GaIn2As3 in P3m1, trigonal was studied in SevenNet-0 (machine-learned potential), where its elastic tensor component C44 equals 17.72 GPa, its polycrystalline Poisson's ratio ν (Hill average) equals 0.312, its empirically estimated Vickers hardness equals 3.006 GPa, its aggregate compressional wave velocity V_P equals 3.732 km s⁻¹, its transverse wave speed c_T in a polycrystalline solid equals 1.950 km s⁻¹ and its elastic-constant Debye temperature T_D equals 214.6 K.
Ag3FBr2 in P-3m1, trigonal was studied in SevenNet-0 (machine-learned potential), where its elastic tensor component C44 equals 6.31 GPa.
Measurements on ZrN (Fm-3m) find a C44 of 138 GPa (295 K, neutron scattering), a Poisson's ratio of 0.22 (sound velocity) and a Debye temperature of 515 K (calorimetric). rock salt ZrN was studied in LAK, where its elastic tensor component C44 equals 118.7 GPa, its polycrystalline Poisson's ratio ν (Hill average) equals 0.253, its aggregate compressional wave velocity V_P equals 7.971 km s⁻¹, its transverse wave speed c_T in a polycrystalline solid equals 4.585 km s⁻¹ and its elastic-constant Debye temperature T_D equals 655.6 K.
Li2TaPO6 in R-3 was studied in MACE-MPA-0+D3(BJ) (machine-learned potential), where its elastic tensor component C44 equals 149.3 GPa.